Simulation summary

TaNiGa (space group F-43m) (ε_biax = -2% in the (001) plane) was studied in r²SCAN (remark: without LO-TO splitting), where its highest zone-center phonon frequency equals 287 cm⁻¹.
Within r2SCAN+rVV10, TaMoSe2Te2 (space group P3m1) (ε_biax = +1.6% in the (0001) plane) is found to have a volume of 25 Å³ per atom.
MgWPt2 (space group P4/mmm) was studied in PET-OMat-S (machine-learned potential), where its bulk modulus equals 170 GPa.
Within r²SCAN, B19 NbPt (uniaxial strain ε = +0.8% along [001]) is found to have a density of states within about 0.2 eV of the Fermi level of 0.831 states/eV per atom, a mean Fermi velocity of 4.182 10⁵ m/s, an energy relative to the unstrained cell of 0.994 meV/atom and a uniaxial stress, positive in tension of 2.474 GPa.
Within PBEsol+D3(BJ), CaAu2Sn2 (space group I4/mmm) is found to have a volume of 23 Å³ per atom.
Within HSE06+D3, YTeBr (space group Pmmn) is found to have a computed smallest direct gap of 2.189 eV.
Cd4MgSeTe4 (space group I-4m2) was studied in GGA-PBEsol, where its elastic Debye temperature equals 166.6 K.
Zn2SeTe (space group P4/mmm) was studied in vdW-DF2, where its volume equals 24 Å³ per atom.
Within HSE12s, NbTiGe (space group I4/mmm) (constrained to the HfTiGe lattice) is found to have a density of states within about 0.2 eV of the Fermi level of 0.497 states/eV per atom.
WMo2STe3Se2 (space group Cm) (ε_biax = +1.5% in the (001) plane) was studied in rVV10, where its volume equals 24 Å³ per atom.
Ga2AlN3 (space group Imm2) (ε_biax = -1% in the (001) plane) was studied in GGA-PBEsol, where its energy relative to the unstrained cell equals 1.907 meV/atom and its mean in-plane stress, positive in tension equals -2.731 GPa.
Within GGA-PBEsol, Hf5AlC2 (space group P-6m2) is found to have a lowest optical phonon at the zone centre (negative if imaginary) of 46.08 cm⁻¹, a resistivity from phonons at 300 K (in the basal plane) of 25.34 μΩ cm, a resistivity from phonons at 300 K (along c) of 149.3 μΩ cm and an electrons' mean free path at 300 K of 7.213 nm.
TaNiAs (space group P-62m) was studied in PBEsol+DMFT, where its computed band gap equals 0.0 eV.
Within SCAN+rVV10, Mg6Ir2Rh (space group P-3m1) is found to have a formation energy of -0.4 eV per atom.
ScZr3C (space group Pm-3m) (constrained to the ScZr3O lattice) was studied in GGA-PBEsol, where its computed band gap equals 0.0 eV.
Within GGA-PBEsol, cubic BAs is found to have a highest zone-centre vibration of the computed cell of 729.5 cm⁻¹.
Within GGA-PBEsol, CoPdNi4 (space group Cmmm) (ε_biax = +2.25% in the (001) plane) is found to have a lowest optical phonon at the zone centre (negative if imaginary) of 136.4 cm⁻¹.
Within GGA-PBEsol, ZrPdSn (space group P6_3mc) (remark: doubtful) is found to have a Drude plasma energy (mean over directions) of 2.036 eV, a Drude plasma energy (along c) of 1.661 eV and a resistivity times mean free path, ρλ (along c) of 40.86 10⁻¹⁶ Ω m².
rhombohedral Al4C3 (space group R-3m) was studied in PBEsol on HSE06 bands + SOC, where its electron mobility at 300 K (mean over directions) equals 265.5 cm²/(V s), its electron mobility at 300 K (in the basal plane) equals 332.6 cm²/(V s), its electron mobility at 300 K (along c) equals 131.3 cm²/(V s), its electron mobility at 300 K (in the strained plane, on average) equals 232.0 cm²/(V s), its electron mobility at 300 K (normal to the strained plane) equals 332.6 cm²/(V s) and its hole mobility at 300 K (mean over directions) equals 23.78 cm²/(V s).
Cu2CdGeS3Se (space group Cm) was studied in optPBE-vdW, where its formation energy equals -0.5 eV per atom.
In2GaAl2Sb5 (space group R3m) was studied in PET-OMat-S (machine-learned potential), where its volume equals 33 Å³ per atom.
Ga2AlP2As (space group I-4m2) was studied in PET-OMat-S (machine-learned potential), where its shear modulus (Hill average) equals 44.73 GPa, its Young's modulus (Hill average) equals 111.2 GPa, its elastic constant C11 equals 139.4 GPa, its elastic constant C12 equals 26.19 GPa, its elastic constant C13 equals 51.34 GPa and its elastic constant C33 equals 112.2 GPa.
NaNbN2 (space group R-3m) was studied in GGA-PBEsol, where its computed smallest direct gap equals 1.325 eV.
Within GGA-PBEsol, Cu2In2SeSTe2 (space group C2) is found to have a shear modulus (Hill average) of 21.91 GPa, a Young's modulus (Hill average) of 58.44 GPa, a highest zone-centre vibration of the computed cell of 287.0 cm⁻¹, a Poisson's ratio (Hill average) of 0.334, a longitudinal speed of sound in a polycrystal of 3.885 km/s and a transverse speed of sound in a polycrystal of 1.941 km/s.
Al2WO6 (space group P-31m) (-3.6% biaxial (0001) strain at constant perpendicular cell length) was studied in AM05, where its mean electronic relative permittivity equals 5.171, its long-wavelength refractive index (mean over directions) equals 2.274 and its birefringence (extraordinary less ordinary index) equals 0.202.
Within GGA-PBEsol, WCu4 (space group I4/m) is found to have a computed band gap of 0.0 eV.
Within GGA-PBEsol, NbZnPt2 (space group P4/mmm) (remark: without LO-TO splitting) is found to have a highest zone-center phonon frequency of 219 cm⁻¹.
Within r2SCAN-L, Au2BrI (space group P-421m) (remark: doubtful) is found to have a mean electron effective mass of 0.57 electron masses.
CaVNiAs2 (space group I-4m2) was studied in MACE-MPA-0 (machine-learned potential) (remark: without LO-TO splitting), where its highest zone-center phonon frequency equals 245 cm⁻¹.
Within r2SCAN+D4, InAl3AsSb3 (space group Cm) (ε_biax = +2% in the (001) plane) is found to have an energy relative to the unstrained cell of 7.075 meV/atom and a mean in-plane stress, positive in tension of 1.944 GPa.
Within r²SCAN, BaMnWO6 (space group P312) (uniaxial strain ε = +1% along [11-20]) is found to have a net magnetic moment of 0.3 μB per atom.
Within PET-MAD-S 1.6 (machine-learned potential), epsilon-FeSi (space group P213) (remark: without LO-TO splitting) is found to have a highest zone-center phonon frequency of 467 cm⁻¹. In the lab, it shows a highest zone-centre phonon of 454 cm⁻¹ (cubic B20, single crystal, 4 K, far-infrared reflectivity).